* zinc blende AlP [F-43m]: GGA-PBEsol VRH shear modulus G 46.04 GPa, Hill-averaged Young's modulus 117.3 GPa, C<sub>11</sub> 128.0 GPa, C<sub>12</sub> 66.07 GPa, C<sub>44</sub> 60.11 GPa
* Al<sub>4</sub>HfZrC<sub>5</sub> [R3m], +1.5% equibiaxial strain in (0001): GGA-PBEsol mean atomic volume 12.1 A^3/atom
* NbSeTe [P-6m2]: PBE+D3(BJ) electronic density of states near the Fermi level (within about 0.2 eV) 1.072 states/eV per atom
* ScGa2AlN4 [P4mm]: GGA-PBE harmonic average of the effective mass of holes over crystal directions 0.319 m₀
* NbNi<sub>4</sub>Sn [F-43m]: rev-vdW-DF2 electronic density of states near the Fermi level (within about 0.2 eV) 0.847 states/eV per atom, spin polarisation near the Fermi level -22.40 %, largest on-site spin moment 0.195 Bohr magnetons
* Ti<sub>4</sub>ZnGeC<sub>2</sub> [P-6m2]: PET-OMat-S (machine-learned potential) C<sub>44</sub> 70.11 GPa
* InAlO3 [Cm], -3% biaxial strain in the (001) plane: revPBE+D3 mean atomic volume 10.8 A^3/atom
* ordered SnSe<sub>1.5</sub>Te<sub>0.5</sub> [P3m1]: optB88-vdW (remark: doubtful: it includes the strain energy of another functional's geometry) heat of formation -0.07 eV per atom
* Sr<sub>2</sub>TiSnO<sub>6</sub> [Fm-3m], 1.5 GPa: HSE06 theoretical direct gap E<sub>g</sub>,dir 4.763 eV
* ZrReS<sub>4</sub> [P-6m2], +1% equibiaxial strain in (0001): PBE+D3(BJ) electronic density of states near the Fermi level (within about 0.2 eV) 0.576 states/eV per atom, elastic strain energy 2.514 meV atom⁻¹, mean biaxial stress (tension positive) 2.280 GPa
* Mn [Im-3m], 6 GPa: WC theoretical energy band gap 0.00 eV [expt.: Mn (phase not stated) at ambient pressure: band gap 0 eV (a metal, no gap)]
* Zn<sub>3</sub>SSe<sub>2</sub> [P3m1], +1% uniaxial deformation along [1-100]: LDA harmonic average of the effective mass of holes over crystal directions 0.245 m₀, elastic strain energy 0.587 meV atom⁻¹, uniaxial stress σ (positive in tension) 0.910 GPa
* Zn6S2Se3Te [P3m1]: GGA-PBE mean atomic volume 23.6 A^3/atom
* MnFeNi<sub>2</sub> [Pmm2], -3.6% strain along the [100] axis, no transverse cell relaxation: GGA-PBEsol (remark: doubtful) net magnetization 0.98 μB/atom
* rutile (TiO<sub>2</sub>), 4.5 GPa: RPBE+U mean atomic volume 11.0 A^3/atom [expt.: TiO2 (P42/mnm) at ambient pressure: volume 10.40 Å³/atom (diffraction)]
* PbSnSbF [Amm2]: rev-vdW-DF2 heat of formation -0.64 eV per atom
* Sc2Ni2Sn [P4/mbm], +1.5% uniaxial strain along [001]: PW91 electronic density of states near the Fermi level (within about 0.2 eV) 0.719 states/eV per atom
* 15R-SiC [R3m], +1% equibiaxial strain in (0001): GGA-PBEsol static dielectric constant 10.7 [expt.: unstrained SiC (15R, R3m): static permittivity 9.7 (in the basal plane)]
* scheelite-type KTcO<sub>4</sub>, 9 GPa: MACE-MPA-0 (machine-learned potential) mean atomic volume 14.5 A^3/atom [expt.: KTcO4 (I41/a) at ambient pressure: volume 16.99 Å³/atom (diffraction)]
* Ca3Mn2O7 [Cmcm], -3.6% biaxial strain in the (001) plane: GGA-PBEsol maximum distance from Mn to its first-shell neighbors 1.879 angstrom, strain component in the direction normal to (001) 2.798 %
* ordered Ti<sub>0.2</sub>Zr<sub>0.8</sub>O<sub>2</sub> [I4/mmm]: GGA-PBEsol (remark: doubtful) electron effective mass 1.42 m₀
* GdPtTl [Pnma]: PBE+U mean atomic volume 23.5 A^3/atom
* Pb<sub>2</sub>Si<sub>4</sub>CGe<sub>5</sub> [P3m1], 1.5 GPa: r²SCAN electronic density of states near the Fermi level (within about 0.4 eV) 0.307 states/eV per atom
* TiSeTe [P6<sub>3</sub>mc]: PBE+D3(BJ) heat of formation -0.80 eV per atom
* NiAs-type FeSe: GGA-PBE orientation-averaged ρλ product 9.293 10⁻¹⁶ Ω m², product of resistivity and electron mean free path along the c direction 6.653 10⁻¹⁶ Ω m²
* ordered Sn<sub>0.25</sub>Si<sub>0.75</sub>O<sub>2</sub> [C2], +2% (001) biaxial strain, out-of-plane dimension fixed: GGA-PBE harmonic average of the effective mass of holes over crystal directions 2.748 m₀, elastic strain energy 0.539 meV atom⁻¹, mean biaxial stress (tension positive) 0.546 GPa
* alpha-Si<sub>3</sub>N<sub>4</sub>: GFN1-xTB (tight binding) mean atomic volume 11.4 A^3/atom [expt.: volume 10.49 Å³/atom (diffraction)]
* Ti<sub>4</sub>WC<sub>5</sub> [R-3m]: GGA-PBE density ρ 7.068 g/cm³, ⟨d<sub>NN</sub>⟩ 2.163 angstrom, cell length a 3.065 angstrom, lattice parameter c 37.73 angstrom, average W-site bond length (6 nearest neighbors) 2.174 angstrom
* ZrSSe [P3m1]: rev-vdW-DF2 theoretical direct gap E<sub>g</sub>,dir 1.216 eV
* ordered Ta<sub>0.5</sub>Nb<sub>0.5</sub>N [Imm2], +1.5% equibiaxial strain in (001): GGA-PBEsol maximum distance from Nb to its first-shell neighbors 2.264 angstrom, strain component in the direction normal to (001) -0.680 %
* PbSrTi<sub>2</sub>O<sub>6</sub> [P4mm]: SevenNet-0 (machine-learned potential) (remark: without LO-TO splitting) ω<sub>max</sub>(Γ) 770 cm^-1
* RbGeBr<sub>3</sub> [Pm-3m], at the lattice parameters of RbSnBr<sub>3</sub>: LDA VRH shear modulus G 9.21 GPa, Hill-averaged Young's modulus 22.11 GPa, C<sub>11</sub> 29.58 GPa, C<sub>12</sub> 3.65 GPa, C<sub>44</sub> 7.31 GPa